Simulation summary

Crystal, Symmetry, Case, measured, Theory, Remark, Result
Hg2AsBr, No. 160, -, -, LDA, -, DOS near E_F (about ±0.2 eV) 0.150 states/eV per atom
KLaTi2O6, No. 123, "(100) plane strained biaxially by +3%, remaining dimensions unchanged", -, PBE, doubtful, hole eff. mass (directional harmonic avg.) 1.161 m₀
CsKMnF4, No. 107, -, -, r2SCAN, doubtful: it includes the strain energy of another functional's geometry, formation energy -3.0 eV/atom
Sr2TiSnO6, No. 123, under 16 GPa, -, CHGNet 0.3.0+D3(BJ) (machine-learned potential), -, mean atomic volume 12 Å3/atom
MnNiF4, No. 65, -, -, PBEsol, doubtful, conduction-band effective mass 2.42 m₀
TiHfO4, Pmma, -, "TiHfO4 (orthorhombic alpha-PbO2 type, disordered, Pbcn): formation enthalpy -2034 kJ/mol (powder, 298 K, oxide-melt solution calorimetry with tabulated oxide enthalpies)", LDA, doubtful: it includes the strain energy of another functional's geometry, formation energy -3.3 eV/atom
cubic Laves phase NbCo2, -, (001) plane strained biaxially by +2%, -, PBEsol, -, "DOS near E_F (about ±0.2 eV) 1.618 states/eV per atom; strain energy E_s 12.17 meV atom⁻¹; average in-plane normal stress (+ tensile, − compressive) 7.622 GPa"
D022 titanium trialuminide, -, -, -, revPBE, -, DOS near E_F (about ±0.2 eV) 0.435 states/eV per atom; average electron speed at the Fermi level 4.625 10⁵ m/s